DFT results

defect chalcopyrite Ga2MnSe4, -3.6% biaxial strain in the (001) plane by mBJ → net magnetic moment 0.71 μB per atom
Ni2In-type CoMnGe, +1.6% biaxial strain in the (10-10) plane by HSE → net magnetic moment 1.61 μB per atom [experiment: unstrained CoMnGe (P63/mmc): net moment = 0.927 μB/atom]
MnBa2O2Cl2 (space group #139) by PBEsol+SOC (remark: not the ground state) → net magnetic moment 0.67 μB per atom
FeMgO2 (space group #141) by AM05 → net magnetic moment 0.99 μB per atom
fct PtCo by r2SCAN+SOC → net magnetic moment 1.20 μB per atom [experiment: net moment = 1.2 μB/atom]
NiFePt2Ca4N2 (space group #139), +0.8% biaxial strain in the (001) plane by EV93 → net magnetic moment 0.19 μB per atom
Pt5V (space group #65) by WC → net magnetic moment 0.11 μB per atom
antiperovskite Mn4N by PBEsol+SOC → net magnetic moment 2.32 μB per atom [experiment: saturation moment per atom = 0.2 μB]
CrIrO4 (space group #65) by PBEsol+SOC → net magnetic moment 0.27 μB per atom
L10 PdNi by PBEsol+SOC (remark: doubtful: the run may have ended in a false, metastable or unconverged electronic or spin state) → net magnetic moment 0.00 μB per atom
Cr2LuSi2 (space group #139) by GGA-PBEsol → net magnetic moment 0.00 μB per atom
Co3Mo (space group #194), on the lattice of MoRh3 by GGA-PBEsol → net magnetic moment 0.34 μB per atom
FeZnSe2 (space group #115) by LDA (remark: not the ground state) → net magnetic moment 0.99 μB per atom
NiCu2Co (space group #12) by r²SCAN → net magnetic moment 0.54 μB per atom
Ni5Pt (space group #187) by GGA-PBEsol → net magnetic moment 0.61 μB per atom
Fe2ErSi2 (space group #139), +2% biaxial strain in the (001) plane, other dimensions held by r²SCAN → net magnetic moment 0.95 μB per atom
Cu2Sb-type MnAlGe (space group P4/nmm), +2% uniaxial strain along [001] by GGA-PBEsol → net magnetic moment 0.64 μB per atom [experiment: unstrained MnAlGe (Cu2Sb type, P4/nmm): saturation moment per atom = 0.567 μB (spontaneous moment)]
Al3CuFe2 (space group #123), -1.5% uniaxial strain along [110] by TM → net magnetic moment 0.04 μB per atom
rutile MoO2 (space group P42/mnm), +3.6% shear strain between [110] and [001] by optB88-vdW → net magnetic moment 0.65 μB per atom
ZnMn3C (space group #221), -1.2% biaxial strain in the (110) plane by MS-B86bl → net magnetic moment 1.87 μB per atom [experiment: unstrained ZnMn3C (perovskite, Pm-3m): saturation moment per atom = 0.948 μB (printed per Mn atom)]
FeCo2Pt (space group P4/mmm) by HSE → net magnetic moment 2.04 μB per atom
MnGa2In6 (space group P-62m) by PBEsol+SOC → net magnetic moment 0.39 μB per atom
PuCs2Br3Cl3 (space group #1) by GGA-PBEsol → net magnetic moment 0.44 μB per atom
R-phase FeBiO3, -1% uniaxial strain along [0001] by PBEsol+SOC → net magnetic moment 0.00 μB per atom [experiment: FeBiO3 (perovskite): saturation moment per atom = 0.01 μB (in a saturating field, 5 K, weak ferromagnetism of canted antiferromagnet, epitaxial film, SQUID magnetometry)]